DFT results

Formula & Space group & System & Method & Result & measured \\
\hline
In3GaPAs3 & #25 & - & GGA-PBEsol & cell parameter a 4.188 angstrom; unit-cell parameter b 8.399 angstrom; unit cell dimension c 5.936 angstrom; ρ 5.328 g/cm^3; mean NN distance 2.505 angstrom; shortest In–X distance (X in the first shell) 2.542 angstrom & - \\
PbVO4 & I41/amd & - & revPBE & mean density of states in a window of roughly ±0.4 eV centred on EF 0.312 states/eV per atom & - \\
InGa5N6 & #156 & - & HSE06@PBE & calculated Eg (direct) 1.931 eV & - \\
Ta2NbWRu4 & #99 & - & r²SCAN & mean density of states in a window of roughly ±0.2 eV centred on EF 0.853 states/eV per atom & - \\
GeSi2O6 & #21 & under 4 GPa & GGA-PBE & conduction-band effective mass 0.55 m_e & - \\
Ga5P3As2 & #160 & ε_biax = +2.4% in the (0001) plane & GFN1-xTB (tight binding) & cell volume per atom 23.8 Å3/atom & - \\
IrNiSi2 & #99 & - & GGA-PBE & softest optical mode frequency at q = 0 (negative if unstable) 128.9 1/cm & - \\
SnPbSSe & - & sheet & GLLB-SC & conduction-band effective mass 0.19 m_e & - \\
HfZr3S8 & #47 & - & r²SCAN & formation energy per atom -1.51 eV per atom & - \\
LiNbO3-type manganese titanate & - & ε_biax = -1.5% in the (0001) plane & rigid-ion Morse (force field) & cell volume per atom 10.6 Å3/atom & unstrained MnTiO3 (R-3): volume = 10.89 Å³/atom (diffraction) \\
Cu4InGa3O8 & #164 & ε_biax = -2% in the (10-10) plane & optB88-vdW & conduction-band effective mass 0.53 m_e & - \\
VW3S4Se4 & P3m1 & on the lattice of TaW3S4Se4 & PBE+D3(BJ) & total magnetic moment per atom 0.07 Bohr magnetons per atom & - \\
Cs2LiV3F12 & #166 & - & PBE+U & maximum atom-resolved spin moment 1.900 μB & - \\
HfTi2VO8 & #3 & - & GGA-PBEsol & cell parameter a 4.610 angstrom; unit-cell parameter b 5.511 angstrom; unit cell dimension c 4.957 angstrom; ρ 5.977 g/cm^3; mean NN distance 1.877 angstrom; conventional unit cell angle β 91.57 deg & - \\
η2-AlCu & - & - & LDA & cell volume per atom 13.3 Å3/atom & volume = 14.03 Å³/atom (diffraction) \\
W3TaSi8 & #10 & - & PET-OMAD-S (machine-learned potential) & bulk modulus B 205 GPa & - \\